Calculated properties

trigonal Mg2Al2Se3Te2 (P-3m1, #164) by HSE06+D3 -> volume 26.0 Å³/atom
orthorhombic Cr2FeAl (Pmmm, #47) by BLYP (remark: doubtful: the run may have ended in a false, metastable or unconverged electronic or spin state) -> volume 12.1 Å³/atom
hexagonal CaY3 (P-6m2, #187) by DFT (r2SCAN) -> volume 35.4 Å³/atom
cubic TiNbMo4 (F-43m, #216) by DFT (r2SCAN) -> volume 16.9 Å³/atom
trigonal ordered Cd0.75Hg0.25S0.5Te0.5 (P3m1, #156), uniaxial strain ε = +1% along [0001] by DFT (PBEsol) -> volume 29.4 Å³/atom
tetragonal dilithium peroxide (LiO) (P42/mnm, #136), pressurized to 5 GPa by DFT (r2SCAN) -> volume 8.7 Å³/atom [measured: LiO (P63/mmc) at ambient pressure: volume = 8.47 Å³/atom (diffraction)]
cubic Si3Sb4 (Fd-3m, #227) by PBEsol+D3(BJ) -> volume 24.8 Å³/atom
monoclinic AlGaSSe2 (Cm, #8) by PET-MAD-S 1.6+D3(BJ) (machine-learned potential) -> volume 21.9 Å³/atom
TaNbN (P4/nmm) by rev-vdW-DF2 -> volume 13.0 Å³/atom
CdPdAu6 (I4/mmm) by r2SCAN+SOC -> volume 17.2 Å³/atom
monoclinic Rb2N2F (C2/m, #12) by DFT (r2SCAN) -> volume 21.5 Å³/atom
orthorhombic ordered Mg0.75Zn0.25O (Cmmm, #65), pressurized to 4 GPa by PET-MAD-S 1.6 (machine-learned potential) -> volume 9.2 Å³/atom
trigonal NaFeO6Cl (P312, #149) by TM -> volume 10.8 Å³/atom
tetragonal gallium orthoarsenate (GaAsO4) (I-4, #82) by DFT (r2SCAN) -> volume 16.3 Å³/atom [measured: GaAsO4 (P3121): volume = 13.63 Å³/atom (293 K, diffraction)]
tetragonal Au2HgSnTe4 (I-42m, #121) by MACE-MPA-0 (machine-learned potential) -> volume 34.5 Å³/atom
rhombohedral Ir2NiAg2 (R-3m, #166) by DFT (r2SCAN) -> volume 14.6 Å³/atom
tetragonal NbRh4Al5 (P4/mmm, #123) by DFT (PBEsol) -> volume 13.8 Å³/atom
orthorhombic AlInSbBi (Pmm2, #25) by vdW-DF2 -> volume 37.9 Å³/atom
trigonal ordered GaTe0.25S0.75 (P3m1, #156) by HSE06+D3(BJ) -> volume 22.8 Å³/atom
orthorhombic ordered Ba0.25Ca0.75O (Cmmm, #65) by PBEsol+D3(BJ) -> volume 15.0 Å³/atom
rhombohedral AgNaSn2Cl6 (R3, #146) by DFT (PBEsol) -> volume 27.4 Å³/atom
trigonal RbKPtC2 (P3m1, #156) by rev-vdW-DF2 -> volume 25.2 Å³/atom
monoclinic Nb2VWAl2 (C2/m, #12) by DFT (PBEsol) -> volume 15.7 Å³/atom
Zn2CdSe3 (I212121) by Stillinger-Weber (force field) -> volume 23.2 Å³/atom